Crystal	Symmetry	Case	Method	Result	observed
Bi2Sn2Se5	P-3m1	-	DFT-HSE06	theoretical minimum vertical gap between the valence and conduction bands 0.59 eV	-
FeI2	C2/m	-	r2SCAN+U	density 4.98 g/cc; energy relative to competing phases -196 meV atom⁻¹	FeI2 (hexagonal, P-3m1): density = 5315 kg/m³ (298 K)
SrCaSn	F-43m	-	DFT-r2SCAN	V/N 39.3 Å³/atom	SrCaSn (Pnma): volume = 35.12 Å³/atom (diffraction)
K2NaOsO6	Fm-3m	-	DFT-PBE	total magnetic moment per atom 0.10 Bohr magnetons per atom	-
Rb3Au8Sn6	C2/m	-	DFT-r2SCAN	density 8.91 g/cc; cohesive energy 3.14 eV per atom; total DOS at the Fermi energy 0.33 per eV per atom	-
Li5NS	I41md	-	DFT-HSE06	theoretical energy band gap 3.16 eV	-
Ac2SeS2	Pnma	-	r2SCAN+D4	density 6.98 g/cc; energy relative to competing phases -10 meV atom⁻¹	-
Cs2NaLuCl6	R-3m	-	r2SCAN+rVV10	total magnetic moment per atom 0.00 Bohr magnetons per atom	-
CoMn2O4	Cmcm	-	r2SCAN+U	E_f -1.71 eV per atom	-
K5Au4O8F	P4/m	-	DFT-r2SCAN	G 20 GPa; elastic modulus 53 GPa	-
RbNaMoO4	Pna21	-	r2SCANh	total magnetic moment per atom 0.00 Bohr magnetons per atom	-
LuMnSi	P4/nmm	-	DFT-r2SCAN	density 7.94 g/cc; energy relative to competing phases 16 meV atom⁻¹; cohesive energy 4.72 eV per atom; total DOS at the Fermi energy 0.64 per eV per atom	-
Cs6Rb3GdTe6	P1	-	DFT-PBE	theoretical energy band gap 1.24 eV	-
KVF3	P63/mmc	-	DFT-r2SCAN	V/N 15.8 Å³/atom	KVF3 (Pm-3m): volume = 14.10 Å³/atom (diffraction)
SrCaMg2Al2	Imm2	-	DFT-r2SCAN	density 2.49 g/cc; energy relative to competing phases 51 meV atom⁻¹; cohesive energy 2.60 eV per atom; total DOS at the Fermi energy 0.56 per eV per atom	-
K2Li2TiS4	Ibam	-	HSEsol	theoretical minimum vertical gap between the valence and conduction bands 3.42 eV; density 2.20 g/cc; energy relative to competing phases -7 meV atom⁻¹	-
ScFeCo4	F-43m	-	DFT-r2SCAN	E_f -0.14 eV per atom	-
NaRh2B2	Fddd	-	DFT-r2SCAN	theoretical energy band gap 0.00 eV	-
TiSn2O4	P21/c	-	DFT-r2SCAN	V/N 15.8 Å³/atom	-
TaW7H	Pmm2	-	DFT-r2SCAN	density 18.53 g/cc; cohesive energy 7.34 eV per atom; total DOS at the Fermi energy 0.39 per eV per atom	-
VFe2Co	Fm-3m	-	DFT-PBE	total magnetic moment per atom 1.20 Bohr magnetons per atom	-
IrPdPt7Pb	I4/mmm	-	DFT-r2SCAN	V/N 15.9 Å³/atom	-
KSnP	P63mc	-	DFT-HSE06	theoretical minimum vertical gap between the valence and conduction bands 1.53 eV	-
Pa2Ag	R-3m	-	optB86b-vdW	total magnetic moment per atom 0.00 Bohr magnetons per atom	-
LuPtI	R-3m	-	r2SCAN+D4	theoretical energy band gap 0.63 eV	-
RbAlTiO4	P21/m	-	r2SCAN+rVV10	G 43.3 GPa; elastic modulus 113 GPa	-
CoOF	P212121	-	r2SCAN+U	theoretical energy band gap 1.58 eV	-
RuP	P213	no spin	DFT-r2SCAN	G 91 GPa; elastic modulus 239 GPa	-
LiMn2AsO6	P1	-	r2SCAN+U	density 4.77 g/cc; energy relative to competing phases 27 meV atom⁻¹	-
Ti2Nb3Rh3C	P63/mcm	-	DFT-r2SCAN	V/N 14.8 Å³/atom	-
cubic perovskite SrFeO3	Pm-3m	-	DFT-r2SCAN	V/N 11.2 Å³/atom	-
AlB2-type LuB2	-	-	DFT-PBE	total magnetic moment per atom 0.00 Bohr magnetons per atom	-